Computed values

According to r2SCAN, Co2NiMgN (P4/mmm) has a magnetic moment of 0.6 μ_B/atom.

According to PBEsol+SOC, V3ZrS5Te3 (P3m1, no. 156) has a magnetic moment of 0.3 μ_B/atom.

At the WC level, Heusler CeAu2In shows a magnetic moment of 0.1 μ_B/atom.

According to HSE06, L12 CrPd3 (remark: not the ground state) has a magnetic moment of 0.9 μ_B/atom.

According to HSE06, MnPb (P213, no. 198) has a magnetic moment of 2.1 μ_B/atom.

According to HSEsol, MoTeS4 (P2/m, no. 10) ((100) plane strained biaxially by +3%, remaining dimensions unchanged) has a magnetic moment of 0.3 μ_B/atom.

According to Hartree-Fock, alpha-oxygen (O) (at a pressure of 1.5 GPa) has a magnetic moment of 1.0 μ_B/atom.

At the PBEsol level, TiAg (Pmma) (+2.4% biaxial strain in the (010) plane, other dimensions held) shows a magnetic moment of 0.1 μ_B/atom.

According to HSE06, ErNbSi (P4/nmm, no. 129) (remark: doubtful: the run may have ended in a false, metastable or unconverged electronic or spin state) has a magnetic moment of 0.8 μ_B/atom.

At the HSE06 level, Co3AgC (Pm-3m, no. 221) shows a magnetic moment of 1.2 μ_B/atom.

According to AM05, NiCuAl2 (P4/mmm, no. 123) (cell parameters taken from NiPtAl2) has a magnetic moment of 0.0 μ_B/atom.

At the optB88-vdW level, Cr2WRh9 (P-3m1, no. 164) shows a magnetic moment of 0.3 μ_B/atom.

According to WC, YCrF6 (R-3, no. 148) (-4.5% biaxial strain parallel to (0001)) has a magnetic moment of 0.4 μ_B/atom.

At the r2SCAN+D3(BJ) level, 1T-vanadium(IV) selenide (+1.5% [1-100]/[11-20] shear strain) shows a magnetic moment of 0.4 μ_B/atom.

At the PBEsol level, manganese aluminium boride MAB phase (+1% [100] uniaxial strain) shows a magnetic moment of 0.1 μ_B/atom.

At the HSEsol level, TiAu5 (Cmmm, no. 65) (at a pressure of 20 GPa) shows a magnetic moment of 0.2 μ_B/atom.

According to PBEsol, L12-ordered Ni3Co has a magnetic moment of 0.9 μ_B/atom. In the lab, Ni3Co (Fm-3m) shows a saturation moment per atom of 0.9 μB (extrapolated to 0 K and infinite field, magnetic induction).

At the r2SCAN+rVV10 level, VIrSb (F-43m, no. 216) (at a pressure of 2.5 GPa) shows a magnetic moment of 0.3 μ_B/atom.

At the PBEsol level, α-cobalt metal (P63/mmc, no. 194) (-1% [1-100] uniaxial strain) shows a magnetic moment of 1.6 μ_B/atom. Experiment gives unstrained Co (P63/mmc) a saturation moment per atom of 1.73 μB (bulk value).

At the AM05+SOC level, Heusler-type trimanganese silicide (uniaxial [001] strain of -3.6%, laterally clamped) shows a magnetic moment of 0.3 μ_B/atom.

At the r2SCAN level, Ca2Mn3As2O2 (I-4m2, no. 119) shows a magnetic moment of 0.5 μ_B/atom.

At the HISS level, stannite Ag2CoSnS4 ((100) plane strained biaxially by +1.6%, remaining dimensions unchanged) shows a magnetic moment of 0.0 μ_B/atom.

According to r2SCAN, Sr6AlFeO2 (Fm-3m, no. 225) has a magnetic moment of 0.1 μ_B/atom.

At the PBEsol level, Mg2Mn2SiGe (Imma, no. 74) (remark: not the ground state) shows a magnetic moment of 0.6 μ_B/atom.

According to HISS, Mn2SnSe4 (Cmmm, no. 65) has a magnetic moment of 0.0 μ_B/atom.

According to WC, MnPt5 (Cmmm, no. 65) has a magnetic moment of 0.8 μ_B/atom.

According to LDA+U, Sr2CoZnO2Se2 (P3m1, no. 156) (-0.5% [11-20] uniaxial strain) (remark: not the ground state) has a magnetic moment of 0.4 μ_B/atom.

According to MS0, NbAgCo3Ni (R3m, no. 160) ((0001) plane strained biaxially by +1.5%, remaining dimensions unchanged) has a magnetic moment of 0.5 μ_B/atom.

At the HSE06 level, GdTaO4 (gadolinium orthotantalate) (P2/c, no. 13) shows a magnetic moment of 1.2 μ_B/atom. Experimentally, GdTaO4 (C2/c) has a saturation moment per atom of 1.147 μB (powder, saturating magnetisation at 2 K and 9 T).

At the r2SCAN+SOC level, Cs2MoF5 (P4/mmm) (-0.75% biaxial strain in the (001) plane) (remark: not the ground state) shows a magnetic moment of 0.4 μ_B/atom.

At the optB88-vdW+U level, Ba2CoZnO2Se2 (P3m1, no. 156) (remark: not the ground state) shows a magnetic moment of 0.4 μ_B/atom.

According to r2SCAN, Sc4TiVCo6 (C2/m, no. 12) (remark: doubtful) has a magnetic moment of 0.3 μ_B/atom.